Simulation summary

Formula; Space group; Functional; Result; experiment
anatase hafnium(IV) oxide; I4_1/amd; DFT-PBE; "shear modulus (VRH average) 50.18 GPa; aggregate Young's modulus Y (VRH) 138.1 GPa; relative energy E_rel (reference: P21/c structure) -6.51 meV/atom; Hill-averaged Poisson ratio 0.376; longitudinal wave speed cL in a polycrystal 5.530 km/s"; "HfO2 (P21/c): shear modulus 109.2 GPa (powder, sonic resonance at room temperature); HfO2 (monoclinic, P21/c): Young's modulus 246 GPa (ceramic, 298 K); HfO2 (phase not stated): Poisson's ratio 0.2"
InSbSe3; R3m; MACE-MPA-0+D3(BJ) (machine-learned potential); "shear modulus (VRH average) 13.98 GPa; aggregate Young's modulus Y (VRH) 37.37 GPa; C11 69.81 GPa; C12 41.98 GPa; C13 21.58 GPa; C33 48.42 GPa"; -
IrPt2TiSi4 (iridium platinum titanium silicide); Pm; MACE-MPA-0 (machine-learned potential); "shear modulus (VRH average) 64.82 GPa; aggregate Young's modulus Y (VRH) 171.6 GPa; Hill-averaged Poisson ratio 0.323; longitudinal wave speed cL in a polycrystal 4.926 km/s; transverse wave speed cT in a polycrystalline solid 2.516 km/s; Debye temperature ΘD from the average sound velocity 339.9 K"; -
TaSbO5; Pmc2_1; PET-OMat-S (machine-learned potential); "shear modulus (VRH average) 71.18 GPa; aggregate Young's modulus Y (VRH) 188.7 GPa; Hill-averaged Poisson ratio 0.326; longitudinal wave speed cL in a polycrystal 6.549 km/s; transverse wave speed cT in a polycrystalline solid 3.330 km/s; Debye temperature ΘD from the average sound velocity 459.4 K"; -